Computed values

Cd2SiS4 (Fddd)
functional: r²SCAN
mean atomic volume: 23 A^3/atom

CaSO4 (I41/a)
functional: r²SCAN
mean atomic volume: 11 A^3/atom
measured: CaSO4 (Cmcm): volume = 12.63 Å³/atom (diffraction)

GdTiNbO6 (Pna21)
functional: r²SCAN
mean atomic volume: 12 A^3/atom

RhCrO3 (R3c)
functional: HSE06
mean atomic volume: 10 A^3/atom